Calculated properties

At the DFT-r2SCAN level, KTmPb2 (space group P4/mmm) (no spin) shows an energy of formation of -0.44 eV per atom.
According to optB86b-vdW, SnI2 (space group Cmc21) has an energy of formation of -0.48 eV per atom. Experimentally, SnI2 (C2/m) has a formation enthalpy of -143.5 kJ/mol (298 K).
According to DFT-r2SCAN, Si2B3P3 (space group R3m) has an energy of formation of -0.20 eV per atom.
According to DFT-r2SCAN, LaAlO3 (lanthanum aluminate) (space group Imma) has an energy of formation of -3.62 eV per atom. Experimentally, La2Al2O6 (R-3c) has a formation enthalpy of -3588 kJ/mol, or -3.7185 eV/atom (298 K).
At the r²SCAN+rVV10 level, TcO3F (pertechnetyl fluoride) (space group P2_1/c) shows an energy of formation of -1.59 eV per atom.
At the r²SCAN+rVV10 level, SrHfS3 (strontium hafnium sulfide) (space group Cmcm) shows an energy of formation of -2.11 eV per atom.
At the DFT-r2SCAN level, ZrAs2 (zirconium diarsenide) (space group Pnma) shows an energy of formation of -0.96 eV per atom.
According to DFT-r2SCAN, ReFeB (space group Pnma) has an energy of formation of -0.20 eV per atom.
According to r²SCAN+rVV10, ordered Sr0.5Ca0.5Cu (space group P-6m2) has an energy of formation of -0.06 eV per atom.
At the r²SCAN+rVV10 level, AgScS2 (space group Pbcn) shows an energy of formation of -1.36 eV per atom.
At the DFT-r2SCAN level, RbSn2(PO4)3 (space group R-3) shows an energy of formation of -2.29 eV per atom.
According to DFT-r2SCAN, Ca2RhH7 (space group Fm-3m) has an energy of formation of -0.48 eV per atom.
At the DFT-r2SCAN level, HfTcH (space group P4/mmm) shows an energy of formation of -0.42 eV per atom.
At the DFT-r2SCAN level, CaPt (space group Cmcm) (no spin) shows an energy of formation of -0.94 eV per atom.
According to r²SCAN+rVV10, ZrCuSiP (space group P4/nmm) has an energy of formation of -0.81 eV per atom.
At the DFT-r2SCAN level, PtGa (space group Pnma) shows an energy of formation of -0.71 eV per atom. In experiments on PtGa (P213), the formation enthalpy is -114.6 kJ/mol (298 K, direct synthesis calorimetry).